First-principles data

With HSEsol, we obtain for a two-dimensional crystal of germanium monosulfide (uniaxial ΔL/L0 = +1.2% along the in-plane direction orthogonal to a shortest lattice vector) an electron affinity of 3.13 eV.
Calculations on YCrO3 [Pnma] (-1.5% biaxial strain in the (001) plane) with GGA-PBE (remark: not the ground state) yield a lattice constant a of 5.498 Å, a lattice constant b of 7.477 Å, a lattice constant c of 5.341 Å, a density of 5.714 g/cm³, a mean distance to the nearest neighbour of 2.037 Å and a shortest distance from Y to its first shell of neighbours of 2.234 Å. Experiment gives YCrO3 (orthorhombic perovskite, Pnma) a = 5.255, c = 7.536 Å (Pbnm setting, on the paper's own axes). Experiment gives unstrained YCrO3 (Pnma) a density of 5780 kg/m³.
With SevenNet-l3i5 (machine-learned potential), we obtain for HfZrVNb2N5 [Imm2] a lowest optical phonon at the zone centre (negative if imaginary) of 55.70 cm⁻¹.
With AM05, we obtain for the Mn-Co-Ni compound MnCoNi2 [Pmmm] (+1% axial strain in the [001] direction) a calculated band gap of 0.00 eV.
Calculations on Ca3CTe [Pm-3m] (-1.5% axial strain in the [001] direction) with GGA-PBEsol (remark: without LO-TO splitting) yield a highest zone-center phonon frequency of 391 cm-1.
Calculations on zinc-blende gallium antimonide [F-43m] with DFT-LDA yield a Vickers hardness (empirical estimate) of 5.222 GPa, a longitudinal speed of sound in a polycrystal of 4.223 km/s, a transverse speed of sound in a polycrystal of 2.458 km/s and an elastic Debye temperature of 268.1 K. As measured, it has a Knoop hardness of 450 kgf/mm² (25 g load, orientation-dependent), a longitudinal speed of sound of 4.3 km/s, a transverse speed of sound of 2.52 km/s and a Debye temperature of 265 K.
Calculations on lithium orthotitanate [Cmcm] (+6.75% shear, axes [001] and [010]) with HSE yield a calculated band gap of 6.36 eV.
With r²SCAN, we obtain for CsRb2FeO3 (cesium rubidium iron oxide) [C2/m] a net magnetic moment of 0.00 μB/atom.
Calculations on SrSnZr2O6 [Pmm2] with SevenNet-l3i5 (machine-learned potential) yield a lowest optical phonon at the zone centre (negative if imaginary) of 56.08 cm⁻¹.
Calculations on Sr3LaTaAl3O12 [Amm2] with AM05 yield a calculated band gap of 0.00 eV.
With r2SCAN+D3(BJ), we obtain for ZnSn3O4 [Pmm2] a volume of 17.0 Å³/atom.
Calculations on CO2 [P6422] with r²SCAN yield a formation energy of -0.67 eV/atom.
With PET-OMat-S (machine-learned potential), we obtain for ordered W0.5Mo0.5Al5 [P312] a volume of 15.4 Å³/atom.
Calculations on WNbIr2Co4 [Amm2] with PET-OMat-S (machine-learned potential) yield a shear modulus (Hill average) of 139.2 GPa, a Young's modulus (Hill average) of 355.0 GPa, a Poisson's ratio (Hill average) of 0.275, a longitudinal speed of sound in a polycrystal of 5.598 km/s, a transverse speed of sound in a polycrystal of 3.120 km/s and an elastic Debye temperature of 439.7 K.
With GGA-PBEsol, we obtain for ordered GeSe0.2Te0.8 [R3m] a density of 5.428 g/cm³, a mean distance to the nearest neighbour of 2.689 Å, a lattice constant a of 4.978 Å, a lattice constant c of 40.73 Å and a mean distance from the Ge site to its 4 nearest neighbours of 2.828 Å.
With r²SCAN, we obtain for 312 MAX phase Ti3C2Ge (at 3 GPa) a volume of 12.1 Å³/atom.
With PBE+U, we obtain for Li2NiCr3O8 (lithium nickel chromium oxide) [R-3m] a largest spin moment on one atom of 2.240 μB.
With GGA-PBEsol, we obtain for TiWAs2 [Imm2] a shear modulus (Hill average) of 91.73 GPa and a Young's modulus (Hill average) of 234.1 GPa.
Calculations on cubic Cs3AlF6 [Fm-3m] (+2% uniaxial strain along [111], other dimensions held) with r²SCAN yield a static dielectric constant of 10.2.
Calculations on CsCl-type TaW with GGA-PBE yield a density of 17.74 g/cm³ and a mean distance to the nearest neighbour of 2.809 Å.
With r²SCAN, we obtain for marcasite-type ruthenium diantimonide [Pnnm] (+1.5% equibiaxial strain in (100)) a lowest optical phonon at the zone centre (negative if imaginary) of 93.85 cm⁻¹.
Calculations on ordered Ge0.5Sn0.5Ta2C2 [P3m1] with r²SCAN yield a volume of 15.9 Å³/atom.
Calculations on silicon dioxide [C2/c] with non-SCC DFTB (tight binding) yield a volume of 13.9 Å³/atom. When SiO2 (C2/c) is measured, the volume is 17.22 Å³/atom (diffraction).
With r²SCAN, we obtain for a two-dimensional crystal of germanium monotelluride a mean in-plane Young's modulus of the sheet of 30.83 N/m.
Calculations on TiV2NbO8 (titanium vanadium niobium oxide) [C2/m] (+1.6% equibiaxial strain in (010)) with GGA-PBE yield a calculated band gap of 0.00 eV.
With GGA-PBE, we obtain for TiTaGe2 [P4/mmm] a density of states within about 0.2 eV of the Fermi level of 0.810 states/eV per atom, a mean Fermi velocity of 3.954 10⁵ m/s, a Drude plasma energy (mean over directions) of 6.028 eV, a Drude plasma energy (in the basal plane) of 6.374 eV, a Drude plasma energy (along c) of 5.267 eV and a resistivity times mean free path, ρλ (mean over directions) of 7.838 10⁻¹⁶ Ω m².
With GGA-PBEsol, we obtain for cesium lead trichloride [R3m] (-0.5% equibiaxial strain in (0001)) an energy relative to the unstrained cell of 0.098 meV/atom and a mean in-plane stress, positive in tension of -0.093 GPa.
Calculations on Ga3P2As [P3m1] (+1.5% shear strain between [11-20] and [0001]) with HSE06@PBE yield a calculated band gap of 1.98 eV.
With PET-OMAD-S (machine-learned potential), we obtain for PbGe2C [P-6m2] an elastic constant C44 of 28.46 GPa.
Calculations on BaTiO3 [P4mm] (on the lattice of PbTiO3) with GGA-PBE yield a shear modulus (Hill average) of 32.91 GPa, a Young's modulus (Hill average) of 85.04 GPa, an elastic constant C11 of 237.2 GPa, an elastic constant C12 of 142.0 GPa and an elastic constant C13 of 84.80 GPa. Measurements on unstrained BaTiO3 (P4mm) find a Young's modulus of 105 GPa (ceramic, poled, typical value), a C11 of 275 GPa and a C13 of 114 GPa (Brillouin scattering). Measurements on unstrained BaTiO3 (tetragonal, P4mm) find a shear modulus of 67 GPa (293 K, polycrystal average from single-crystal data) and a C12 of 107 GPa (single crystal, 298 K, constant electric field).
Calculations on Ag2PdPbO4 (silver palladium lead oxide) [I-4m2] (at 3 GPa) with GGA-PBEsol yield a volume of 13.0 Å³/atom.
With r²SCAN, we obtain for TiHf2NbC4 (titanium hafnium niobium carbide) [C2/m] (-0.8% equibiaxial strain in (100)) a density of states within about 0.2 eV of the Fermi level of 0.206 states/eV per atom, an energy relative to the unstrained cell of 2.765 meV/atom and a mean in-plane stress, positive in tension of -4.872 GPa.